At the rSCAN level, ZnAgLuP$_{2}$ [P3m1] (+2% [0001] uniaxial strain, lateral dimensions fixed) shows a computed minimum direct band gap of 1.081 eV. According to HSE06@PBE, HgAg$_{2}$I$_{4}$ [I$\bar{4}$] (biaxially strained by +2.4% in the (001) plane) has a computed minimum direct band gap of 2.155 eV. Measurements on HgAg2I4 (I-4) find a band gap of 2.45 eV (nanostructure, diffuse reflectance). According to HSE, pyrite-type TiO$_{2}$ has a computed minimum direct band gap of 3.184 eV. As measured, TiO2 (anatase, I41/amd) has a smallest direct gap of 3.5 eV. At the optB88-vdW level, LiNaO [P6$_{3}$/mmc] shows a computed minimum direct band gap of 3.055 eV. At the PBE0@PBE level, WMoS2Se2 [Cm] (+3.6% shear strain between [010] and [001]) shows a computed minimum direct band gap of 2.536 eV. In experiments on WMoS2Se2 (alloy, P63/mmc), the optical gap is 1.74 eV (nanostructure, UV-Vis absorbance). At the GW (G0W0@PBE) level, MgCaS$_{2}$ [R$\bar{3}$m] shows a computed minimum direct band gap of 4.918 eV. According to HSEsol, ordered AlAs$_{0.5}$Sb$_{0.5}$ [R3m] has a computed minimum direct band gap of 1.002 eV. At the HSEsol level, GeZr$_{2}$SiO$_{8}$ [Cmm2] (using the HfZr$_{2}$SiO$_{8}$ cell parameters) shows a computed minimum direct band gap of 3.641 eV. At the PBE0@PBE level, ordered InGa₀.₅Al₀.₅S₃ [R3, #146] shows a computed minimum direct band gap of 2.801 eV. According to r²SCAN, Hf$_{2}$MgO$_{5}$ [Cmcm] has a computed minimum direct band gap of 5.512 eV. According to HSE06@PBE, Bi$_{2}$Te$_{3}$ [R$\bar{3}$m] (biaxially strained by +0.8% in the (0001) plane) has a computed minimum direct band gap of 0.480 eV. Experimentally, unstrained Bi2Te3 (R-3m) has a smallest direct gap of 0.18 eV. According to HSE06@PBE, Zn2STe [R3m] has a computed minimum direct band gap of 1.149 eV. At the HSE level, ordered Ge$_{0.25}$Si$_{0.75}$ [P$\bar{4}$m2] shows a computed minimum direct band gap of 1.277 eV. According to HSE, AgLiH$_{2}$O$_{2}$ [Pma2] (under 6 GPa pressure) has a computed minimum direct band gap of 2.580 eV. According to HSE06@PBE, Ge$_{2}$ZrSnO$_{6}$ [R3m] has a computed minimum direct band gap of 4.082 eV. At the LDA level, Al$_{2}$YScO$_{6}$ [P$\bar{3}$m1] (under 5 GPa pressure) shows a computed minimum direct band gap of 4.588 eV. At the PBE+D3(BJ) level, SnHfS$_{4}$ [P$\bar{3}$m1] (biaxially strained by +1.6% in the (0001) plane) shows a computed minimum direct band gap of 1.686 eV. According to HSE06@PBE, β-Si$_{3}$N$_{4}$ (initial structure: P63) has a computed minimum direct band gap of 5.955 eV. When Si3N4 (cubic spinel, Fd-3m) is measured, the band gap is 4.8 eV (powder, soft X-ray absorption and emission spectroscopy). At the GGA-PBEsol level, Ag$_{3}$PO$_{3}$ [R3c] (using the Ag$_{3}$AsO$_{3}$ cell parameters) shows a computed minimum direct band gap of 1.103 eV. According to HSE, In7AlN8 [P-42m] has a computed minimum direct band gap of 0.957 eV. According to PBE0, InF$_{3}$ [Pm$\bar{3}$m] (using the ScF$_{3}$ cell parameters) has a computed minimum direct band gap of 8.607 eV. In experiments on unstrained InF3 (R-3c), the band gap is 8.2 eV. At the r2SCAN0 level, ordered Mg$_{0.5}$Cd$_{0.5}$S [P3m1] shows a computed minimum direct band gap of 4.071 eV. At the HSE level, YLaO$_{3}$ [P$\bar{3}$m1] shows a computed minimum direct band gap of 5.554 eV. According to HSE06@PBE, Al$_{6}$PAs$_{3}$Sb$_{2}$ [P3m1] (under 2 GPa pressure) has a computed minimum direct band gap of 1.097 eV. At the PBE0@PBE level, Zn$_{2}$CdMgS$_{4}$ [Pm] shows a computed minimum direct band gap of 3.869 eV. According to GGA-PBEsol, Ge3C5 [P-43m] has a computed minimum direct band gap of 1.585 eV. At the GW (G0W0@PBE) level, wurtzite ZnSe shows a computed minimum direct band gap of 2.383 eV. Experimentally, ZnSe (P63mc) has a band gap of 2.8 eV (wurtzite, 300 K, direct). At the HSE level, CuAu-ordered Ga2PAs [P-4m2] shows a computed minimum direct band gap of 1.500 eV. In the lab, GaP0.5As0.5 (alloy, F-43m) shows a smallest direct gap of 2.04 eV (polycrystal, 1e+17 carriers per cm³, 300 K, electroreflectance). According to WC, stannite CdCu$_{2}$SiTe$_{4}$ has a computed minimum direct band gap of 0.352 eV. At the RPBE level, B2NP [P-6m2] shows a computed minimum direct band gap of 0.578 eV. According to LDA, Zr$_{2}$BiKO$_{6}$ [C2/m] (biaxially strained by +0.75% in the (010) plane) has a computed minimum direct band gap of 3.001 eV. At the PBE0 level, Ga$_{2}$Ca$_{5}$As$_{6}$ [Pbam] shows a computed minimum direct band gap of 1.477 eV.